Computed values

DD-RSH-CAM gives Rb2MgBr2Cl2 [I4/mmm] a calculated min. direct gap of 7.603 eV.
HSE06 hybrid DFT gives Bi2O6PbSr [R3] (in the SrBi2TiO6 lattice) a calculated min. direct gap of 3.232 eV and a median photon energy of the optical transitions of 7.223 eV.
GW (G0W0 from r2SCAN) gives Ca2ScO3F [P4/nmm] a calculated min. direct gap of 5.573 eV.
DD-RSH-CAM predicts that Ni3O7Zn [R-3] (biaxially strained by +2% in the (0001) plane, cell otherwise fixed) has a calculated min. direct gap of 2.853 eV.
HSE06+D3(BJ) predicts that C16H16N2S4 [P-1] has a calculated min. direct gap of 2.911 eV.
PBEsol+D3 gives S [C2/c] (at 2 GPa) a calculated min. direct gap of 2.097 eV.
revPBE0 predicts that neon [Im-3m] has a calculated min. direct gap of 15.75 eV. Measurements on Ne (solid, Fm-3m) find a band gap of 21.5 eV (solid).
HSE06 hybrid DFT gives F6Sr2Zn [I4/mmm] a calculated min. direct gap of 8.091 eV.
WC predicts that F6NNaRb2 [Fm-3m] (in the Cs2NaNF6 lattice) has a calculated min. direct gap of 2.986 eV.
rev-vdW-DF2 predicts that ordered GaSe0.5S0.5 [Cm] (uniaxial strain ε = -1% along [100]) (remark: doubtful: it relaxed to a cell whose proportions differ from the given one's by over 8%) has a calculated min. direct gap of 1.566 eV.
HSE06+D3 gives S4Se2TiZr2 [P3m1] (uniaxial strain ε = +1% along [11-20]) a calculated min. direct gap of 0.749 eV, a ΔE vs. the undeformed cell of 0.797 meV/atom and a longitudinal stress in uniaxial tension (+) or compression (−) of 1.207 GPa.
GW (G0W0 from HSE06) gives cotunnite (lead chloride) [Pnma] (+0.75% [010]/[100] shear strain) a calculated min. direct gap of 5.814 eV. Experiment gives PbCl2 (Pnma) a band gap of 4.86 eV (probably a direct gap, at an unstated temperature, from optical spectra, on microcrystals embedded in NaCl).